Simulation summary

compound & space group & system & theory & result & observed \\
\hline
wurtzite BP & - & - & r2SCANh & calculated minimum direct energy gap 3.517 eV & BP (F-43m): smallest direct gap = 4.25 eV (film, photo- and electroreflectance) \\
RbTaSCl4 & C2 & biaxially strained by +2% in the (010) plane & TASK & calculated minimum direct energy gap 3.375 eV & - \\
Ce2N2Se & P-3m1 & -3% biaxial strain in the (0001) plane, other dimensions held & HSE06 & calculated minimum direct energy gap 2.027 eV; elastic strain energy 32.21 meV atom⁻¹; ⟨σ_∥⟩ (tension positive) -10.35 GPa & - \\
AlBP2 & Pmn2_1 & uniaxial strain ∥ [001]: +0.8% & mBJ & calculated minimum direct energy gap 1.369 eV & - \\
zircon-type BiVO4 & - & biaxially strained by +1.5% in the (001) plane & LDA & calculated minimum direct energy gap 2.452 eV & - \\
CsRbKSb & F-43m & - & r2SCAN & calculated minimum direct energy gap 1.498 eV & - \\
In2GaP2Sb & I-4m2 & - & HSEsol & calculated minimum direct energy gap 0.675 eV & - \\
Ga3BP4 & P-4m2 & - & r2SCAN & calculated minimum direct energy gap 0.910 eV & - \\
ZrSSe & P3m1 & - & PBEsol & calculated minimum direct energy gap 1.208 eV & - \\
LiNbO3-type ZnTiO3 & R3c & uniaxial strain ∥ [1-100]: -0.8% & r2SCAN & calculated minimum direct energy gap 3.295 eV & unstrained ZnTiO3 (R-3): band gap = 3.1 eV \\
SrMg2AsBi & P3m1 & same cell size and shape as CaMg2AsBi & r2SCAN & calculated minimum direct energy gap 1.326 eV & - \\
ZnAl2O4 & Imma & - & HSE06 & calculated minimum direct energy gap 5.246 eV & - \\
Ag2Au2SnPbO4 & C2 & biaxially strained by -0.5% in the (001) plane & HSE06 & calculated minimum direct energy gap 1.790 eV & - \\
LuAgSSe & R-3m & (11-20) plane strained biaxially by +3%, remaining dimensions unchanged & HSE06 & calculated minimum direct energy gap 2.175 eV & - \\
TiSn2S5Se & P3m1 & - & HSEsol & calculated minimum direct energy gap 0.926 eV & - \\
chalcopyrite AgInS2 & I-42d & [100]–[001] shear strain: +4.5% & HSE06 & calculated minimum direct energy gap 1.502 eV; elastic strain energy 3.845 meV atom⁻¹; τ 1.102 GPa & unstrained AgInS2 (chalcopyrite, I-42d): band gap = 1.9 eV (direct, at unspecified low temperature, electroreflectance) \\
Sr2MgPbTe4 & P2/m & - & evGW@r2SCAN & calculated minimum direct energy gap 3.072 eV & - \\
Ga3B2As5 & Imm2 & - & revPBE0 & calculated minimum direct energy gap 2.119 eV & - \\
ceria (CeO2) & Fm-3m & uniaxial strain ∥ [110]: +0.8% & LDA & calculated minimum direct energy gap 1.945 eV & unstrained CeO2 (fluorite, Fm-3m): smallest direct gap = 3.37 eV (powder, diffuse reflectance) \\
MgBe2Zn2Se5 & R3m & - & DD-r2SCANH & calculated minimum direct energy gap 3.688 eV & - \\
ordered Mg0.2Zn0.8S & I-4 & same cell size and shape as MgZn4Se5 & HLE17 & calculated minimum direct energy gap 2.794 eV & - \\
Lu2C3N6 & R-3c & uniaxial strain ∥ [1-100]: -0.8% & r2SCAN & calculated minimum direct energy gap 4.592 eV & - \\
Ga5AlAs4Sb2 & Pmm2 & - & SCAN0 & calculated minimum direct energy gap 1.542 eV & - \\
Pb2CdSnSe4 & R3m & - & SCAN & calculated minimum direct energy gap 0.492 eV & - \\
MoTe2 & P-6m2 & - & r2SCAN+rVV10 & calculated minimum direct energy gap 1.104 eV & MoTe2 (P63/mmc): smallest direct gap = 1.06 eV (spectroscopic ellipsometry) \\
SrZrO3 & R-3c & - & HSE06 & calculated minimum direct energy gap 5.390 eV & - \\
ScIn2AlN4 & Cmmm & at 1.5 GPa & HSE06 & calculated minimum direct energy gap 2.285 eV & - \\
KYS2 & P-3m1 & on the lattice of KBiS2 & r2SCAN & calculated minimum direct energy gap 3.577 eV & - \\
Mg2SiO4 & Fd-3m & +2% biaxial strain in the (110) plane & CAM-B3LYP & calculated minimum direct energy gap 10.00 eV & unstrained Mg2SiO4 (forsterite, Pnma): band gap = 7.8 eV \\
FrInO2 & I-42d & uniaxial strain ∥ [100]: -1% & HSE06 & calculated minimum direct energy gap 3.130 eV & - \\
Cs2H2SSe & Pm & on the lattice of Rb2H2SSe & PBEsol & calculated minimum direct energy gap 2.818 eV & - \\
ordered NaCl0.5Br0.5 & P4/mmm & - & r2SCANh & calculated minimum direct energy gap 6.125 eV & - \\